Simulation summary

With PET-OMat-S+D3(BJ) (machine-learned potential), we obtain for Sb2Te3 (space group Pnma) ((100)-plane biaxial strain: +1%) an energy relative to the unstrained cell of 1.146 meV/atom and a mean in-plane stress, positive in tension of 0.575 GPa.

Calculations on NbSTe (space group P-3m1) with rev-vdW-DF2 yield a volume of 23.4 Å³ per atom.

Calculations on Hf2TiC2N (space group P-3m1) with PBEsol yield a resistivity times mean free path, ρλ (along c) of 25.25 10⁻¹⁶ Ω m².

With rSCAN, we obtain for HfSi2O6 (space group C222) a mean electron mass of 0.56 electron masses.

With HSE03, we obtain for ordered YGa0.5Al1.5N3 (space group P3m1) a theoretical smallest direct gap of 2.135 eV.

With rev-vdW-DF2, we obtain for Al2PCl (space group P-6m2) an energy of formation of -0.38 eV per atom.

Calculations on Ni5Te8 (space group C2/m) with r2SCAN+rVV10 yield a density of states within about 0.4 eV of the Fermi level of 0.582 states/eV per atom.

With PBEsol, we obtain for LaYAl2O6 (space group I-42m) (+1.6% biaxial strain in the (001) plane) (remark: doubtful) a hole mass (harmonic mean over directions) of 2.286 m_e.

Calculations on a sheet of PbSnSe3 (+2.4% uniaxial strain in its plane, at right angles to a shortest lattice vector, other dimensions held) with rev-vdW-DF2 yield a mean distance to the nearest neighbour of 2.797 Å, a height between the outermost atoms of 7.126 Å, a shortest distance from Se to its first shell of neighbours of 2.776 Å and a longest distance from Se to its first shell of neighbours of 2.851 Å.

With PBE, we obtain for V5Hg3B (space group P6_3/mcm) a largest spin moment on one atom of 1.290 μB.

Calculations on Se (space group C2/m) (1.5 GPa) with r2SCAN yield a longest distance from Se to its first shell of neighbours of 3.092 Å and a change in volume of -2.599 %.

With GW (G₀W₀@PBE), we obtain for SrLaGaO4 (space group I4mm) a theoretical band gap of 5.23 eV.

With PBE, we obtain for ordered HgSe0.4Te0.6 (space group C2) ((001)-plane biaxial strain: -3%) a volume of 33.5 Å³ per atom.

With PET-OMat-S (machine-learned potential), we obtain for Li2CuW2O8 (space group P-1) (uniaxially strained by +3% along [100]) a volume of 11.6 Å³ per atom. In the lab, unstrained Li2CuW2O8 (P-1) shows a volume of 10.64 Å³/atom (diffraction).

Calculations on Ga2AlAs3 (space group Cm) (uniaxially strained by -1% along [100]) with HSE06@PBE yield a theoretical band gap of 1.15 eV.

With mBJ, we obtain for CdSnSiGeO7 (space group P1) (remark: doubtful) a hole mass (harmonic mean over directions) of 2.250 m_e.

Calculations on Cs2RbI3 (space group I4/mmm) (uniaxially strained by -1.5% along [001]) with PBEsol (remark: without LO-TO splitting) yield a top optical phonon of 78 cm⁻¹.

With r2SCAN, we obtain for ordered Ge0.5Si0.5O2 (space group P2_1) ((001)-plane biaxial strain: -1.5%) a lowest optical phonon at the zone centre (negative if imaginary) of 75.38 cm⁻¹.

With PBE0@PBE, we obtain for Zn2HfGeO6 (space group R3) (lattice fixed to that of Zn2HfSnO6) a theoretical smallest direct gap of 5.259 eV.

Calculations on Pb2FeNbO6 (space group Pmm2) (AFM stacking of FM (010) layers) with LAK (remark: doubtful: it includes the strain energy of another functional's geometry) yield an energy relative to the ferromagnetic start of -363.4 meV per Fe atom.

With PBE, we obtain for Ti4C3 (space group R-3m) (lattice fixed to that of Al4C3) a mean distance to the nearest neighbour of 2.011 Å and a mean distance from the Ti site to its first shell of neighbours of 2.012 Å.

With PBE, we obtain for RbAgO (space group I4/mmm) (remark: doubtful) a hole mass (harmonic mean over directions) of 3.972 m_e.

Calculations on ScGa3O6 (space group R3) with PBEsol0 yield a theoretical smallest direct gap of 5.915 eV.

With PBEsol, we obtain for double perovskite Ba2CoWO6 ((001)-plane biaxial strain: +1.5%) a density of 7.795 g/cm³, a mean distance to the nearest neighbour of 2.125 Å, a shortest distance from Ba to its first shell of neighbours of 2.835 Å, a longest distance from Ba to its first shell of neighbours of 2.879 Å and a strain normal to the (001) plane of -1.686 %.

With PBE, we obtain for B2 LaMg (space group Pm-3m) ((110)-plane biaxial strain: -1%) (remark: without LO-TO splitting) a top optical phonon of 203 cm⁻¹.

With PBE, we obtain for Cs2SnClI5 (space group I4mm) (4 GPa) a volume of 36.6 Å³ per atom.

Calculations on Pd (space group Fm-3m) with PW91 yield an elastic constant C44 of 62.94 GPa. As measured, it has a C44 of 71.7 GPa (at room temperature, on a single crystal).

Calculations on trigonal kalsilite (KAlSiO4) with PBEsol yield a lattice constant a of 5.158 Å, a lattice constant c of 8.804 Å, a density of 2.590 g/cm³, a mean distance to the nearest neighbour of 1.832 Å, a shortest distance from Al to its first shell of neighbours of 1.741 Å and a longest distance from Al to its first shell of neighbours of 1.752 Å. Experimentally, it has a = 5.16, c = 8.71 Å (trigonal kalsilite, stuffed tridymite type, diffraction). Experimentally, KAlSiO4 (kaliophilite (synthetic)) has a density of 2.641 g/cm³ (298 K).

Calculations on NbWAl10 (space group R-3) (+2% [0001] uniaxial strain, lateral dimensions fixed) with r2SCAN yield a mean distance to the nearest neighbour of 2.742 Å, a shortest distance from Al to its first shell of neighbours of 2.731 Å and a longest distance from Al to its first shell of neighbours of 2.909 Å.

Calculations on ZrN (space group P63/mmc) (-1% biaxial strain in the (0001) plane) with r2SCAN (remark: doubtful) yield a mean Fermi velocity of 4.709 10⁵ m/s.

With PBE, we obtain for Zr3Fe3C (space group Fd-3m) a net moment of 0.65 μB per atom.

With WC, we obtain for AgCuS (space group Cmcm) ((001)-plane biaxial strain: +1.5%) a theoretical band gap of 0.23 eV. Measurements on unstrained AgCuS (room-temperature orthorhombic (beta), Cmc21) find a band gap of 0.9 eV (optical diffuse reflectance).